{"compound": "zirconium silicate", "space_group": "R-3m, rhombohedral", "method": "r2SCAN", "atomic volume [Å^3/atom]": 9, "observed": "ZrSiO4 (I41/amd): volume = 10.93 Å³/atom (diffraction)"}
{"compound": "krypton", "space_group": "Fm-3m, cubic", "method": "r2SCAN+D3(BJ)", "atomic volume [Å^3/atom]": 46}
{"compound": "PbCoGdSi2", "space_group": "Aem2, orthorhombic", "system": "at 2.5 gigapascals", "method": "PBEsol", "atomic volume [Å^3/atom]": 18}
{"compound": "Na2Sn2O5", "space_group": "C2/m", "method": "MACE-MPA-0 (machine-learned potential)", "atomic volume [Å^3/atom]": 17}
{"compound": "chlorogermane", "space_group": "Cmc2_1, orthorhombic", "method": "MACE-MPA-0+D3(BJ) (machine-learned potential)", "remark": "doubtful: it relaxed to a cell whose proportions differ from the given one's by over 8%", "atomic volume [Å^3/atom]": 17}
{"compound": "ZnB2GeO6", "space_group": "R-3, rhombohedral", "method": "MACE-MPA-0 (machine-learned potential)", "atomic volume [Å^3/atom]": 9}
{"compound": "C2H8ClN", "space_group": "C2/m, monoclinic", "method": "r2SCAN+D3(BJ)", "atomic volume [Å^3/atom]": 9}
{"compound": "hcp yttrium", "space_group": "P6_3/mmc, hexagonal", "method": "SCAN", "atomic volume [Å^3/atom]": 33, "observed": "volume = 33.79 Å³/atom (diffraction)"}
{"compound": "ordered In0.8Al0.2N", "space_group": "Cm, monoclinic", "method": "GFN1-xTB (tight binding)", "atomic volume [Å^3/atom]": 16}
{"compound": "ordered LaNiSn0.5Si0.5As", "space_group": "P4mm, tetragonal", "system": "(001) plane strained biaxially by +1%", "method": "PBEsol", "atomic volume [Å^3/atom]": 21}
{"compound": "ordered SnS0.25Se0.5Te0.25", "space_group": "P4/mmm, tetragonal", "method": "PET-MAD-S 1.6 (machine-learned potential)", "atomic volume [Å^3/atom]": 28}
{"compound": "NiAu3In", "space_group": "I4mm", "system": "-2% biaxial strain in the (100) plane", "method": "PBEsol", "atomic volume [Å^3/atom]": 16}
{"compound": "NbHf3N4", "space_group": "Fmmm, orthorhombic", "method": "PBEsol", "atomic volume [Å^3/atom]": 11}
{"compound": "Ni2WTaHf2Si6", "space_group": "Cm, monoclinic", "method": "PBEsol", "atomic volume [Å^3/atom]": 15}
{"compound": "SnCr2Ag2S6", "space_group": "C2/m, monoclinic", "system": "ordering with C2/m symmetry, 33% of pairs unlike", "method": "PBEsol", "remark": "doubtful: the cells may differ in a second way, such as a distortion that only some of them made, so their differences needn't come from the stated change", "atomic volume [Å^3/atom]": 20}
{"compound": "lead metaantimonate", "space_group": "P-31m, trigonal", "system": "+1.5% strain applied along the [1-100] axis", "method": "LDA", "atomic volume [Å^3/atom]": 15, "observed": "unstrained PbSb2O6 (P-31m): volume = 14.49 Å³/atom (diffraction)"}
{"compound": "C14H12N2O4", "space_group": "P-1, triclinic", "system": "at 6 gigapascals", "method": "rVV10", "atomic volume [Å^3/atom]": 7, "observed": "C14H12N2O4 (P-1) at ambient pressure: volume = 9.71 Å³/atom (173 K, diffraction)"}
{"compound": "carbon dioxide-III", "system": "at 4 gigapascals", "method": "PBEsol+D3", "atomic volume [Å^3/atom]": 11, "observed": "CO2 (Pa-3) at ambient pressure: volume = 14.82 Å³/atom (150 K, diffraction)"}
{"compound": "Al8Ir", "space_group": "I4/mmm, tetragonal", "method": "r2SCAN", "atomic volume [Å^3/atom]": 15}
{"compound": "NbSrO3", "space_group": "P6_3mc, hexagonal", "system": "at 15 gigapascals", "method": "HSE06", "atomic volume [Å^3/atom]": 13, "observed": "NbSrO3 (Pnma) at ambient pressure: volume = 13.07 Å³/atom (diffraction)"}
{"compound": "GeSi13", "space_group": "Cm", "method": "r2SCAN", "atomic volume [Å^3/atom]": 20}
{"compound": "MoWGe2Si2", "space_group": "C2/m", "system": "at 2.5 GPa", "method": "SevenNet-0 (machine-learned potential)", "atomic volume [Å^3/atom]": 14}
{"compound": "Cu3Sr2O5", "space_group": "Cmmm, orthorhombic", "system": "+0.8% strain applied along the [100] axis", "method": "PBEsol", "atomic volume [Å^3/atom]": 13}
{"compound": "Y4SeO2", "space_group": "R-3m, rhombohedral", "method": "r2SCAN", "atomic volume [Å^3/atom]": 20}